We ran DD-RSH-CAM with spin-orbit coupling on Cs2TeO3 [No. 147] and found that its theoretical excess of the least direct gap over the band gap by DD-RSH-CAM is 0.13 eV.
We ran r2SCAN+U on Cu2BaO4 [No. 65] and found that its net magnetic moment is 0.00 μB per atom.
When Al2CuNaTe4 [No. 12] is calculated with r2SCAN+rVV10, the bulk modulus is 26 GPa.
We ran DFT (r2SCAN) on Fe2Mn5H13 [No. 160] and found that its formation energy is -0.05 eV per atom.
When the (111) NO2F surface [No. 9] is calculated with r2SCAN+rVV10, the surface energy is 0.13 J/m².
We ran DFT (PBEsol) on BeZr4B7 [No. 187] and found that its resistivity at 300 K of a square wire 8 nm wide is 23.5 μΩ cm.
When WTa2MgDy2N6 [No. 63] is calculated with DFT (r2SCAN), the volume is 11.3 Å³ per atom.
When IrInNa2S4 [No. 13] is calculated with DFT (r2SCAN), the volume is 19.4 Å³ per atom.
We ran DFT (r2SCAN) on hexagonal Pt2Si and found that its mean ε2 of the transitions between bands from 800 to 2500 nm is 13.7, its mean absorption of a small sphere in water from 700 to 1350 nm is 3.3 μm² per μm³ and its mean absorption of a small sphere in water from 400 to 700 nm is 12.3 μm² per μm³.
We ran hybrid DFT (HSE06) on corundum-type In2S3 and found that its volume is 22.1 Å³ per atom. As measured, it has a volume of 21.83 Å³/atom (diffraction).
When In5RbTe8 [No. 119] is calculated with hybrid DFT (HSE06), the theoretical least direct gap is 1.50 eV.
When HgTl2Se2 [No. 139] is calculated with r2SCAN+rVV10, the net magnetic moment is 0.00 μB per atom.